{"compound": "Li₂BaTiO₄", "space_group": "I4̄2m, No. 121", "system": "-0.75% uniaxial strain along [001]", "method": "LDA", "calculated band gap [eV]": 4.58}
{"compound": "Ga2Al3P3Bi2", "space_group": "Imm2", "method": "DD-r²SCANH", "calculated min. direct gap [eV]": 0.968}
{"compound": "Ga₈PAs₇", "space_group": "R3m, No. 160", "system": "on the lattice of In8PAs7", "method": "PBE0", "calculated min. direct gap [eV]": 0.395}
{"compound": "BaCaF₂", "space_group": "R3̄m, No. 166", "system": "-0.8% uniaxial strain along [11-20]", "method": "PBEsol", "E(ε) − E(0) [meV/atom]": 0.231, "tension-positive uniaxial stress [GPa]": -0.346}
{"compound": "Be2Hg2STe3", "space_group": "Pmm2", "system": "-2% biaxial strain in the (001) plane", "method": "optB86b-vdW", "V/N [A^3/atom]": 25.8}
{"compound": "HfSnS₂Se₂", "space_group": "P3̄m1, No. 164", "method": "HSE06+D3(BJ)", "calculated band gap [eV]": 0.73}
{"compound": "RbLaO₂", "space_group": "R3m, No. 160", "method": "revTPSS", "E_form [eV/atom]": -2.58}
{"compound": "LiSO3F", "space_group": "C2/m", "observed": "volume = 13.50 Å³/atom (diffraction)", "method": "HSE06+D3(BJ)", "V/N [A^3/atom]": 12.6}
{"compound": "Mn₃Ni", "space_group": "Pm3̄m, No. 221", "method": "PET-OMAD-S (machine-learned potential)", "B0 [GPa]": 283}
{"compound": "Hg₅S₂Se₃", "space_group": "Imm2, No. 44", "method": "PET-MAD-S 1.6 (machine-learned potential)", "remark": "without LO-TO splitting", "top zone-centre optical mode [1/cm]": 256}
{"compound": "gamma-MoC", "space_group": "P-6m2", "method": "PBEsol+DMFT", "maximum dynamically screened moment of a d shell in the paramagnetic state [Bohr magnetons]": 0.054, "max. d-shell μ_inst [Bohr magnetons]": 1.704, "quasiparticle mass renormalisation": 1.063}
{"compound": "La2Rh2Ag", "space_group": "P2/m", "method": "PBEsol", "remark": "doubtful: it relaxed to a cell whose proportions differ from the given one's by over 8%", "V/N [A^3/atom]": 22.8}
{"compound": "Zn₂Sc₃InO₈", "space_group": "R3̄m, No. 166", "method": "PBEsol", "remark": "without LO-TO splitting", "top zone-centre optical mode [1/cm]": 610}
{"compound": "Li₄ZrS₄", "space_group": "I4̄2m, No. 121", "method": "HSE06+BSE", "ground-state direct-exciton binding energy [eV]": 1.223, "optical gap (lowest bright exciton) [eV]": 3.328, "n at 589 nm including e–h interaction": 2.211}
{"compound": "NbWTi₂Si₄", "space_group": "Pmm2, No. 25", "method": "r²SCAN+D3(BJ)+SOC", "remark": "doubtful: it includes the strain energy of another functional's geometry", "E_form [eV/atom]": -0.34}
{"compound": "BaLaZn₂Si₂", "space_group": "P3̄m1, No. 164", "method": "HSE06", "c33 [GPa]": 97.15, "c44 [GPa]": 38.42, "Poisson's ratio (Hill)": 0.200, "longitudinal wave speed cL in a polycrystal [km s⁻¹]": 4.826, "polycrystalline shear wave velocity [km s⁻¹]": 2.956, "Debye temperature from elastic constants [K]": 333.2}